DFT results

As measured, C6H8N4S (C2/c) has a volume of 9.95 Å³/atom (293 K, diffraction). We ran r2SCAN+rVV10 on C6H8N4S (space group C2/c) and found that its average volume per atom is 9 Å³ per atom.